Formula; Space group; Functional; Remark; Volume per atom [Å^3/atom]; experiment
orthorhombic W3TaMo2Al2; Pmm2, No. 25; r2SCAN+SOC; -; 16; -
triclinic Ni2SeTe2; P-1, No. 2; DFT-PBEsol; -; 20; -
BaSrW2O8; I-4m2; DFT-r2SCAN; -; 18; -
rhombohedral La2Y6Ge3Se5; R-3m, No. 166; DFT-PBEsol; -; 25; -
trigonal bismuth sulphide (Bi2S3); P31c, No. 159; MACE-MPA-0 (machine-learned potential); -; 27; Bi2S3 (Pnma): volume = 25.36 Å³/atom (diffraction)
Ag2ZnSi2; C2/m; DFT-r2SCAN; -; 18; -
trigonal Pd3V2S8; P-3m1, No. 164; r2SCAN+D3(BJ)-ATM; -; 22; -
monoclinic Ni5Pt3Pd6Al2; C2, No. 5; DFT-r2SCAN; -; 14; -
CsRb2Ag3P2; R-3m; DFT (LDA); -; 27; -
Bi2Sb2S3Te3; P2/m; PET-MAD-S 1.6+D3(BJ) (machine-learned potential); -; 30; -
rhombohedral Ba3W2O9; R-3c, No. 167; DFT-HSE06; -; 15; volume = 14.77 Å³/atom (diffraction)
LaPd3RhHg; R3m; MACE-MPA-0 (machine-learned potential); -; 19; -
orthorhombic Pd11PtAl4; Amm2, No. 38; EAM (force field); doubtful; 15; -
tetragonal ordered Al0.25In0.25Ga0.5As; P-42m, No. 111; DFT-r2SCAN; -; 24; -
orthorhombic ordered Cd0.8Hg0.2S0.6Se0.4; Imm2, No. 44; PET-MAD-S 1.6 (machine-learned potential); -; 27; -
tetragonal Hf4Pd2Ag3Au3; I4mm, No. 107; DFT-r2SCAN; -; 18; -
Fe2Hf3Si4; C2/m; DFT-PBEsol; -; 15; -
FePtNi2; I4/mmm; PET-OMat-S (machine-learned potential); -; 12; -
cubic ZrAuNi4; F-43m, No. 216; DFT-PBEsol; -; 13; -
orthorhombic Sn6PbGeSi4; C222, No. 21; DFT (LDA); -; 28; -
monoclinic Fe5Co6Al; C2/m, No. 12; DFT-PBEsol; -; 11; -
Ba2Pd2Se3S; Pm; WC; -; 27; -
cryolite-type sodium hexafluoroscandate; -; DFT-r2SCAN; -; 13; volume = 13.20 Å³/atom (diffraction)
orthorhombic Rb2PdF3Br; Amm2, No. 38; DFT-r2SCAN; -; 23; -